Computed values

We ran r2SCAN on InScY<sub>2</sub> [Cmcm] and found that its mass density is 5.15 g/cm^3, its energy relative to the most stable decomposition products is 26 meV/atom, its cohesive energy is 4.02 eV/atom and its DOS at the Fermi level is 0.76 per eV per atom.
We ran r2SCAN on the Sn<sub>9</sub>TiO<sub>20</sub>(11-1) surface [C2/m] and found that its surface energy per unit area is 1.40 J/m2.
We ran r2SCAN on TcMo<sub>2</sub>Se<sub>3</sub> [P2<sub>1</sub>/m] and found that its mass density is 6.00 g/cm^3, its energy relative to the most stable decomposition products is 10 meV/atom, its cohesive energy is 4.76 eV/atom and its DOS at the Fermi level is 0.06 per eV per atom.
We ran HSE06 on NaTaN2 [R-3m] and found that its calculated smallest direct gap is 2.93 eV.
When PbP<sub>7</sub> [P2<sub>1</sub>/c] is calculated with r2SCAN, the net magnetic moment μ is 0.00 Bohr magnetons per atom.
When the PbGe<sub>7</sub>(331) surface [P-43m] is calculated with r2SCAN, the surface energy per unit area is 0.89 J/m2.
We ran r2SCAN on the FeScGe(11-21) surface [P-62m] (remark: on the FeGe side of (11−21), next to Fe and Sc) and found that its energy barrier for CH<sub>4</sub> dissociation from the molecularly adsorbed state (r²SCAN) is 0.77 eV, its energy barrier for dissociating gaseous CH<sub>4</sub> on the surface (r²SCAN) is 0.487 eV, its adsorption energy ΔE<sub>ads</sub> of CH<sub>4</sub> dissociated into neighboring fragments, calculated with r2SCAN is -1.45 eV and its transition-state (TS) energy for CH<sub>4</sub> splitting at the r2SCAN level is 0.49 eV.
We ran r2SCAN on the PtGe<sub>32</sub>Si<sub>31</sub>(211) surface [P-43m] and found that its surface energy per unit area is 1.32 J/m2.
We ran r2SCAN on Ta<sub>17</sub>PtLi<sub>18</sub>O<sub>36</sub> [P3m1] and found that its bulk elastic modulus is 167 GPa.
We ran r2SCAN on Y2Ag [I4/mmm] and found that its maximum on-site magnetic moment is 0.22 μB, its J<sub>s</sub> is 0.00 T, its absolute spin polarisation at the Fermi level is 0.00 % and its energy by which FM order is favored over the best competing order is -5 meV per magnetic atom.
We ran r2SCAN on the Y<sub>2</sub>Si(132) surface [Cmcm] and found that its surface energy per unit area is 1.12 J/m2.
We ran r²SCAN+rVV10 on the WSr<sub>2</sub>O<sub>5</sub>(101) surface [Pnma] (remark: the crystal distorts in a learned potential) and found that its electron affinity χ from a semilocal functional is 2.20 eV and its VBM depth below vacuum (semi-local functional) is 5.54 eV.
We ran r²SCAN+rVV10 on monoclinic wolframite scandium orthoniobate and found that its conduction-band density of states effective mass is 2.28 m_e, its valence-band DOS effective mass is 5.65 m_e, its smallest vertical gap to the next band up among states near the conduction band edge is 0.09 eV, its lightest principal electron mass is 1.89 m_e, its maximum directional electron effective mass is 2.81 m_e and its splitting between the spin-up and spin-down conduction band minima is 0.00 eV.
We ran r2SCAN on stannite copper cadmium germanium selenide and found that its mean atomic volume is 23.1 Å³/atom.
We ran r2SCAN on BeMgO<sub>2</sub> [Pna2<sub>1</sub>] and found that its mean atomic volume is 9.0 Å³/atom.
When a neutral O vacancy in TlAcO3 [P21/m] (O-rich) is calculated with r2SCAN, the formation energy is 1.76 eV.
When Ga<sub>2</sub>Cd<sub>3</sub>Te<sub>6</sub> [C2] is calculated with r2SCAN, the net magnetic moment μ is 0.00 Bohr magnetons per atom.
We ran r2SCAN on In8Rh(PF6)7F6 [P1] (remark: the magnetic order is undecided) and found that its net magnetic moment μ is 0.00 Bohr magnetons per atom.
When SnSc<sub>2</sub>Sb [Cmcm] is calculated with r²SCAN+rVV10, the mass density is 5.63 g/cm^3, the energy relative to the most stable decomposition products is 27 meV/atom, the cohesive energy is 4.58 eV/atom and the DOS at the Fermi level is 0.37 per eV per atom.
When Pd15VSe32 [P-1] is calculated with r2SCAN, the maximum on-site magnetic moment is 2.30 μB, the J<sub>s</sub> is 0.00 T and the energy by which FM order is favored over the best competing order is -1 meV per magnetic atom.
We ran r²SCAN+rVV10 on Lu<sub>2</sub>CaO<sub>4</sub> [Pnma] and found that its bulk elastic modulus is 126 GPa.
We ran r²SCAN+U+rVV10 on CrOF [Pmmn] and found that its mean atomic volume is 10.7 Å³/atom.
We ran r2SCAN on the Ir<sub>2</sub>MoTi<sub>3</sub>(02-21) surface [P-3m1] and found that its electron work function is 3.92 eV.
When the Ni<sub>3</sub>Ti<sub>2</sub>Ge(10-11) surface [P6<sub>3</sub>/mmc] is calculated with r2SCAN, the electron work function is 3.78 eV.
We ran r2SCAN on the (001) surface of La4Cu3Si [Pmm2] and found that its surface energy per unit area is 0.58 J/m2.
We ran learned potential, on a structure that it relaxed and DFT didn't on the (0001) surface of SrLaGa4 [P6/mmm] and found that its N adsorption energy from a machine-learned potential (geometry optimized with that potential, not DFT) is -0.69 eV.
When ordered Cd<sub>0.2</sub>Zn<sub>0.8</sub>Se [I-4m2] is calculated with G0W0 with spin-orbit coupling, the calculated E<sub>gap</sub> is 2.31 eV. In the lab, Cd0.2Zn0.8Se (alloy, zincblende, F-43m) shows a band gap of 2.37 eV (film, 300 K, spectroscopic ellipsometry).
We ran r2SCAN on Hf5ZrN6 [P63/mcm] and found that its mean atomic volume is 11.7 Å³/atom.
When the (11-20) surface of Cd2Ti3O8 [P63mc] is calculated with r2SCAN, the valence band maximum below the vacuum level is 7.07 eV.
We ran r²SCAN+rVV10 on CaMg2N2 [P-3m1] and found that its net magnetic moment μ is 0.00 Bohr magnetons per atom.
When the V<sub>6</sub>Si<sub>5</sub>(001) surface [Ibam] is calculated with PBEsol, the electron work function is 3.94 eV.
We ran r²SCAN+rVV10 on Sn<sub>3</sub>Ag<sub>4</sub>Se<sub>8</sub> [P4<sub>1</sub>32] and found that its net magnetic moment μ is 0.00 Bohr magnetons per atom.